Calculated properties

r2SCAN+rVV10 gives orthorhombic SnMnBaSe$_4$ (Fdd2) a volume of 30 Å³ per atom. In the lab, SnMnBaSe4 (Fdd2) shows a volume of 30.43 Å³/atom (298 K, diffraction).
r2SCAN+rVV10 gives orthorhombic Au$_2$RbSbSe$_4$ (I222) an electron density-of-states effective mass of 0.74 m_e, a conduction-band effective DOS at 300 K of 1.6e+19 cm^-3, a ΔE to next CB of 1.17 eV, a hole effective mass m$_p$* of 0.62 m_e, a m*$_{DOS}$,h of 0.78 m_e and a VB effective density of states at 300 K of 1.7e+19 cm^-3.